First-principles data

Formula  Symmetry  Case  Theory  Remark  Calculated minimum direct energy gap [eV]  measured
ordered InGa0.5Al0.5O3  No. 187  -  PBEsol  -  1.861  -
SnHfSi<sub>2</sub>O<sub>8</sub>  Pmmm  -  HSE06@PBE  -  3.885  -
GaInSeTe  Cm  +1.5% (100) biaxial strain  RPBE+D3  doubtful: the gap is so narrow that the bands may be crossed or inverted  0.133  -
ilmenite-type ZnSnO3  R-3  -  HSE06@PBE  -  3.095  band gap 3.7 eV (powder, optical absorption)